Zr3Pt2S7Se3 (P3m1, No. 156) was studied in PET-OMAD-S+D3(BJ) (machine-learned potential), where its atomic volume equals 19.4 Å3/atom.
Sn2Te (Cmcm) was studied in DFT-LDA, where its atomic volume equals 34.2 Å3/atom.
Ga2AlAs3 (Cmc21) was studied in DFT (PBEsol), where its atomic volume equals 23.0 Å3/atom.
Within PET-OMat-S (machine-learned potential), Ti4Ru8SnGe3 (Pm-3m, No. 221) is found to have an atomic volume of 14.4 Å3/atom.
Within DFT (PBEsol), MgCdHg2Se4 (Pmm2) is found to have an atomic volume of 28.1 Å3/atom.
Within DFT (r2SCAN), ScHgIn2 (P4/mmm) is found to have an atomic volume of 22.1 Å3/atom.
SiO2 (P212121, No. 19) (+1% equibiaxial strain in (001)) was studied in DFT (PBEsol), where its atomic volume equals 15.2 Å3/atom. Measurements on unstrained SiO2 (P212121) find a volume of 15.57 Å³/atom (diffraction).
Within DFT-LDA, K2PtBr6 (P4/mnc, No. 128) is found to have an atomic volume of 26.3 Å3/atom. When K2PtBr6 (Fm-3m) is measured, the volume is 30.80 Å³/atom (diffraction).
Mg3BN3 (P4/mmm, No. 123) was studied in hybrid DFT (HSE06), where its atomic volume equals 10.6 Å3/atom. Experimentally, Mg3BN3 (P63/mmc) has a volume of 12.46 Å³/atom (diffraction).
WMoIrCu (Pmm2, No. 25) was studied in DFT (PBEsol), where its atomic volume equals 14.1 Å3/atom.
Pt4Ag2InGa (P4/mmm) was studied in PET-MAD-S 1.6 (machine-learned potential), where its atomic volume equals 16.2 Å3/atom.
MgNi2Al (P63/mmc, No. 194) was studied in EAM (force field), where its atomic volume equals 16.3 Å3/atom.
CrFe3 (R-3m, No. 166) was studied in MACE-MPA-0 (machine-learned potential), where its atomic volume equals 11.7 Å3/atom.
Cr3Ir7 (C2/m) was studied in DFT (PBEsol), where its atomic volume equals 13.3 Å3/atom.
Within DFT (PBEsol), Ca2PdGa3Al4 (P-4m2, No. 115) is found to have an atomic volume of 19.1 Å3/atom.
Within SevenNet-l3i5 (machine-learned potential), SbTeO (I4/mmm, No. 139) is found to have an atomic volume of 22.1 Å3/atom.
NbV3O10 (P1, No. 1) (external pressure of 6 GPa) was studied in DFT (r2SCAN), where its atomic volume equals 11.8 Å3/atom.
CoIr2Ni3Si6 (P4mm, No. 99) was studied in MACE-MPA-0 (machine-learned potential), where its atomic volume equals 12.4 Å3/atom.
Hf6CdBi2 (P-62m, No. 189) was studied in SevenNet-l3i5 (machine-learned potential) (remark: doubtful: it relaxed to a cell whose proportions differ from the given one's by over 8%), where its atomic volume equals 22.7 Å3/atom.
Within MACE-MPA-0 (machine-learned potential), Cr4Ru (I4/m, No. 87) (-3% equibiaxial strain in (100)) is found to have an atomic volume of 11.8 Å3/atom.
LiFeBr2I2 (C2, No. 5) (+1.5% equibiaxial strain in (001)) was studied in SevenNet-0 (machine-learned potential), where its atomic volume equals 37.9 Å3/atom.
Within DFT (PBEsol), Li3AsO4 (P-43n, No. 218) (-1.5% equibiaxial strain in (001)) is found to have an atomic volume of 10.0 Å3/atom.
Within GAM, CdGa7 (Fm-3m, No. 225) is found to have an atomic volume of 18.8 Å3/atom.
Si2SSe3 (C2/m, No. 12) (C2/m-ordered, unlike-pair fraction 50%) was studied in PET-MAD-S 1.6+D3(BJ) (machine-learned potential), where its atomic volume equals 27.4 Å3/atom.
Within vdW-DF3-opt2, C2ZnN2Te2 (C2/m, No. 12) (external pressure of 0.5 GPa) is found to have an atomic volume of 21.8 Å3/atom.
Pu2SOF2 (P-4m2, No. 115) (P-4m2-ordered, unlike-pair fraction 67%) was studied in DFT (PBEsol), where its atomic volume equals 16.6 Å3/atom.
Na2Ag2GeSn (P-6m2, No. 187) was studied in DFT (r2SCAN), where its atomic volume equals 20.8 Å3/atom.
BaAuP (I-4m2, No. 119) was studied in PET-OMat-S (machine-learned potential), where its atomic volume equals 26.5 Å3/atom.
Within DFT (PBEsol), LaScRh2Te2 (P-4m2, No. 115) is found to have an atomic volume of 22.5 Å3/atom.
Pu (Fddd, No. 70) (+3.6% equibiaxial strain in (010)) was studied in DFT (r2SCAN), where its atomic volume equals 17.9 Å3/atom. Measurements on unstrained Pu (P21/m) find a volume of 20.03 Å³/atom (diffraction).
Y3Ni2Ag3 (P-62m, No. 189) was studied in MACE-MPA-0 (machine-learned potential), where its atomic volume equals 20.8 Å3/atom.
ZrMoCN (P3m1) was studied in PET-OMat-S (machine-learned potential), where its atomic volume equals 11.6 Å3/atom.